Simulation summary

compound, space group, system, method, bulk elastic modulus [GPa], measured
ScF3, Pm-3m, -, r2SCAN, 99, "bulk modulus 61 GPa (290 K, neutron powder diffraction)"
rhombohedral PdZrSe2S2, #166, without spin polarization, r2SCAN+rVV10, 38, -
fergusonite-type neodymium tantalate, -, -, r2SCAN, 148, -
cubic YZn2In, #225, -, r2SCAN, 70, -
rhombohedral LiTi3N4, #166, -, r2SCAN, 190, -
delafossite AgRhO2, R-3m, -, r2SCAN, 164, -
trigonal SrLa4Ti4O15, #150, -, PBEsol, 167, -
trigonal Th4Si3Te2, #164, -, PBEsol, 89, -
orthorhombic PuCr2B6, #71, -, r2SCAN, 242, -
orthorhombic ordered K0.5Li0.5F, #62, -, r2SCAN, 36, -
tetragonal manganese tetrafluoride, #96, -, r2SCAN+U, 2, -
orthorhombic CaHSeI, #46, -, r2SCAN+rVV10, 18, -
orthorhombic RbInSBr2, #64, -, r2SCAN+rVV10, 16, -
tetragonal ThPd2Si2, #139, -, PBEsol, 161, -
orthorhombic KBrCl2, #61, -, r2SCAN+rVV10, 14, -
orthorhombic Cr2Fe3B4, #71, -, r2SCAN, 212, -